Computed values

| Formula | Symmetry | Case | Method | Remark | Result | measured |
|---|---|---|---|---|---|---|
| monoclinic BSF | No. 11 | - | r2SCAN+D3(BJ) | - | lowest zone-centre optic mode frequency (negative when imaginary) 87.23 cm⁻¹ | - |
| perovskite CaSnO3 | - | - | r2SCAN+D3(BJ) | - | static dielectric constant 16 | static permittivity 14 (ceramic) |
| tetragonal Co5Ni | No. 123 | - | SevenNet-0 (machine-learned potential) | - | volume per atom 11 Å3/atom | - |
| tetragonal Pt3RhCu2Al6 | No. 107 | -1% biaxial strain in the (001) plane | HSE | - | calculated band gap Eg 0.0 eV | - |
| cubic Ba2CaSeO6 | No. 225 | - | HSEsol+SOC | - | calculated Eg^dir 4.383 eV | - |
| orthorhombic Pd2Cd5Au | No. 65 | - | vdW-DF3-opt1 | - | calculated band gap Eg 0.0 eV | - |
| orthorhombic Fe3Cd | No. 65 | - | HSE | - | calculated band gap Eg 0.0 eV | - |
| tetragonal Rb2YbCl4 | No. 139 | - | PET-OMat-S (machine-learned potential) | - | ΔEf -2.0 eV atom⁻¹ | - |
| cubic Cr3Ga | No. 225 | - | r²SCAN | - | volume per atom 14 Å3/atom | Cr3Ga (Pm-3n): volume 12.58 Å³/atom (diffraction) |
| GaB3As2PSb | Cm | - | GGA-PBEsol | - | bulk modulus B0 110 GPa | - |
| TiRhCuAl | F-43m | - | r²SCAN | - | dimensionless electron–phonon coupling λel-ph 0.580; electron MFP at 300 K 2.508 nm | - |
| Hf4S7Te | Pm | - | r2SCAN+D3(BJ) | without LO-TO splitting | top zone-centre optical mode 335 cm⁻¹ | - |